Simulation summary

Crystal, Symmetry, Case, Functional, Remark, Result, measured
LaN₃F₂, P2₁/m, -, r2SCANh, -, ΔE_f -2.04 eV/atom, -
CrY₂N₃, Immm, -, DFT-PBEsol, -, rigidity modulus 121 GPa; Young modulus 299 GPa, -
Ga₂AuIr₈Ta₉Si₇, I4̄m2, temperature: 300, Boltzmann equation in r2SCAN, -, mean phonon thermal conductivity at 300 K calculated with the r2SCAN functional 26.0 W/m-K; average relative linewidth ⟨Γ/ω⟩ at 300 K from the r2SCAN phonon Boltzmann equation 0.28 %, -
DySi₃O, R3̄m, temperature: 300, r2SCAN+rVV10, -, "lattice contribution to the thermal conductivity at 300 K, maximized over direction (Boltzmann equation, r2SCAN functional) 21.67 W/m-K; average LTC at 300 K excluding isotope scattering, from r2SCAN Boltzmann transport calculations 16.48 W/m-K; Γ_4ph/Γ_total of heat-carrying phonons at 300 K (r2SCAN, BTE) 5.8 %; MFP below which phonons contribute 50% of κ_lat at 300 K (r²SCAN, BTE) 38.4 nm; r2SCAN phonon thermal conductivity in the a direction at 300 K from Boltzmann transport theory 21.67 W/m-K; phonon thermal conductivity along b at 300 K from r²SCAN Boltzmann transport calculations 21.67 W/m-K", -
GaNaSb₄, Pnma, -, r2SCAN+rVV10, -, theoretical VBM–CBM gap 0.36 eV, -
Al₅GaMgSc, P4/mmm, spin-orbit: if heavy, DFT-r2SCAN, -, "line resistivity at 8 nm linewidth and 300 K (square cross-section, r2SCAN with any spin-orbit coupling correction) 22.4 μΩ-cm", -
BeYB, P6̄m2, -, DFT-r2SCAN, -, atomic volume 14.2 Å³/atom, -
ZnGa2SiN4, I-42m, -, DFT-r2SCAN, -, atomic volume 10.8 Å³/atom, -
Zr6CuCd2, P-62m, -, DFT-PBEsol, -, theoretical VBM–CBM gap 0.00 eV, -
Ni₂Sr₃O₆, R3̄c, -, r2SCAN+U, the magnetic order is undecided, net magnetic moment μ 0.18 μ_B/atom, -
RbTeO3, I4mm, (110) surface, DFT-r2SCAN, -, surface formation energy 0.35 J/m², -
Cu11CoIn4S16, P-4m2, compare: mixture, DFT-PBEsol, -, volume V from the PBE functional revised for solids (PBEsol) 18.54 Å³/atom; E_f (PBEsol) -0.378 eV/atom; highest PBEsol on-site magnetic moment 0.00 μ_B, -
Co₄MnTiGe₂, I4₁/amd, -, DFT-r2SCAN, -, maximum local moment m_max 3.32 μ_B; saturation magnetisation μ_0M_s 0.86 T; magnitude of the spin polarisation of the Fermi-level density of states 100 %; E(lowest non-FM order) − E(FM) 129 meV per magnetic atom, "Co2Mn0.5Ti0.5Ge (alloy, Fm-3m): saturation moment per atom = 0.85 μB (low temperature compared to Tc, SQUID magnetometry)"
MoNS, P6₃/mmc, -, r2SCAN+rVV10, -, ΔE_f -0.65 eV/atom, -
PdH, Pbam, -, r2SCAN with the coupling to phonons, -, linear specific heat coefficient at the r2SCAN level 1.33 mJ/(mol K²), -
Be₉Co₂B, R3m, -, DFT-r2SCAN, -, mass per unit volume 3.81 g cm⁻³; signed distance to the hull of all other phases (positive above) -10 meV atom⁻¹; cohesive energy (E_coh) 4.35 eV/atom; Fermi-level density of states 0.19 per eV per atom, -
SiP, I4/m, -, GW (G0W0 from r2SCAN), -, theoretical VBM–CBM gap 1.75 eV, SiP (Cmc21): band gap = 1.71 eV
W₃NbC₃N, Pmm2, -, DFT-r2SCAN, -, ρ(300 K) for 8 nm × 8 nm wire from r2SCAN 43.5 μΩ-cm, -
FeSi2, P4/mmm, "double counting: fixed, bands: r2scan, kelvin: 600, wavelength: 5000", r2SCAN+DMFT at 600 K with a fixed double counting, -, band gap in the paramagnetic state (DMFT optics) 0.0 eV; DMFT reflectance at 5000 nm 81 %; DMFT-calculated linear absorption coefficient for 5000 nm light 21.2 per μm; ∫σ_DMFT(ω)dω/∫σ_band(ω)dω for ħω below 0.5 eV 95 %; DMFT solar absorptance of a flat surface 55 %; daylight transmittance of a 10 nm film of the metal from dynamical mean-field theory 29 %, "FeSi2 (β, Cmce): band gap = 0.87 eV (pseudo-direct, approximate)"
Sc2TcCu, Fm-3m, -, r2SCAN+rVV10, -, ΔE_f -0.23 eV/atom, -
Au₃Ag₂Cu, P4/mmm, -, G0W0 from r2SCAN, -, G0W0 electron lifetime at 2 eV 17.2 fs; electron IMFP at 2 eV (G0W0) 25.0 nm; electron IMFP at 5 eV (G0W0) 4.1 nm; G0W0 hole lifetime at 2 eV 24.5 fs; hole IMFP at 2 eV (G0W0) 4.6 nm, -
NaFePtO4, Pmc21, "temperature: 300, mass of: Pt, mass: 55.9", "Boltzmann equation in r2SCAN+U, with Pt's mass set to 55.9", without scattering by spins, "r2SCAN+U Boltzmann-transport lattice thermal conductivity κ_lat at 300 K, averaged over x, y and z, with the mass of one element artificially changed 10.84 W/m-K; κ_L along the highest-κ_L direction with one element's mass modified (BTE, r²SCAN+U, 300 K) 19.57 W/m-K; lattice thermal conductivity along the least conductive direction at 300 K (BTE, r2SCAN+U, atomic mass of one element modified) 5.93 W/m-K; ratio of κ_ph in the most conductive direction to that in the least conductive at 300 K with one element assigned a different mass (BTE, r2SCAN with Hubbard U) 3.30; directionally averaged lattice thermal conductivity of the isotopically pure crystal at 300 K from the Boltzmann transport equation using r²SCAN+U, with an altered atomic mass for one element 10.88 W/m-K; r²SCAN+U phonon BTE thermal conductivity in the a direction at 300 K with a modified mass for one atomic species 19.57 W/m-K", -
Mg2GeO4, Fd-3m, -, DFT-HSE06, -, theoretical VBM–CBM gap 5.25 eV, "Mg2GeO4 (spinel, Fd-3m): optical gap = 5.1 eV (film, spectroscopic ellipsometry)"
MgCd2P2, P-3m1, -, r2SCAN+rVV10, -, rigidity modulus 26 GPa; Young modulus 68 GPa, -
AlBe₂CN, R3m, temperature: 300, DFT-r2SCAN, -, "lattice thermal conductivity along the c axis at 300 K (BTE, r2SCAN) 45.99 W/m-K", -
cubic MoSrO₃, Pm3̄m, (110) surface, DFT-r2SCAN, -, surface formation energy 1.43 J/m², -
CuCaOI₂, C2/m, NM calculation, r2SCAN+rVV10, -, ΔE_f -1.23 eV/atom, -
ordered Cd₀.₂Zn₀.₈S, R3m, temperature: 300, DFT-r2SCAN, -, "lattice contribution to the thermal conductivity at 300 K, maximized over direction (Boltzmann equation, r2SCAN functional) 12.02 W/m-K; average LTC at 300 K excluding isotope scattering, from r2SCAN Boltzmann transport calculations 11.38 W/m-K; Γ_4ph/Γ_total of heat-carrying phonons at 300 K (r2SCAN, BTE) 20.7 %; MFP below which phonons contribute 50% of κ_lat at 300 K (r²SCAN, BTE) 119.8 nm; r2SCAN phonon thermal conductivity in the a direction at 300 K from Boltzmann transport theory 12.02 W/m-K; phonon thermal conductivity along b at 300 K from r²SCAN Boltzmann transport calculations 12.02 W/m-K", -
ordered InSb₀.₁₂₅P₀.₈₇₅, P3m1, -, r2SCAN+rVV10, -, atomic volume 26.5 Å³/atom, -
tetragonal YC₂, I4/mmm, -, DFT-r2SCAN, -, mass per unit volume 4.49 g cm⁻³; signed distance to the hull of all other phases (positive above) 53 meV atom⁻¹; cohesive energy (E_coh) 6.81 eV/atom; Fermi-level density of states 0.25 per eV per atom, "density = 4.53 g/cm³ (tetragonal), cohesive energy = 6.81 eV per atom (tetragonal, atomization energy from thermochemical data at 298 K)"
RhAuAg₂S₄, Pbam, -, DFT-r2SCAN, -, K_0 68 GPa, -
LiNdO2, P21/c, -, DD-r2SCANH, 4f levels left out, theoretical VBM–CBM gap 6.08 eV, -